Calculations on monoclinic HfSnO₄ (Cm, No. 8) with SevenNet-0+D3(BJ) (machine-learned potential) yield a formation energy from the elements of -2.6 eV/atom. Calculations on O3-type NaCoO₂ with SevenNet-0 (machine-learned potential) (remark: without LO-TO splitting) yield a highest-frequency Γ mode without LO–TO splitting of 450 cm⁻¹. In the lab, it shows a highest zone-centre phonon of 586.4 cm⁻¹ (alpha, three-layer hexagonal cell, powder, 300 K, Raman). Calculations on InAl2Sb3 (Imm2) with r2SCAN yield a calculated band-gap energy of 1.3 eV. With PET-MAD-S 1.6 (machine-learned potential), we obtain for ThCr2Si2-type BaRu₂As₂ (I4/mmm, No. 139) (-2.25% biaxial strain in the (001) plane) an energy relative to the unstrained structure of 11.36 meV per atom and a mean in-plane stress (negative in compression) of -3.804 GPa.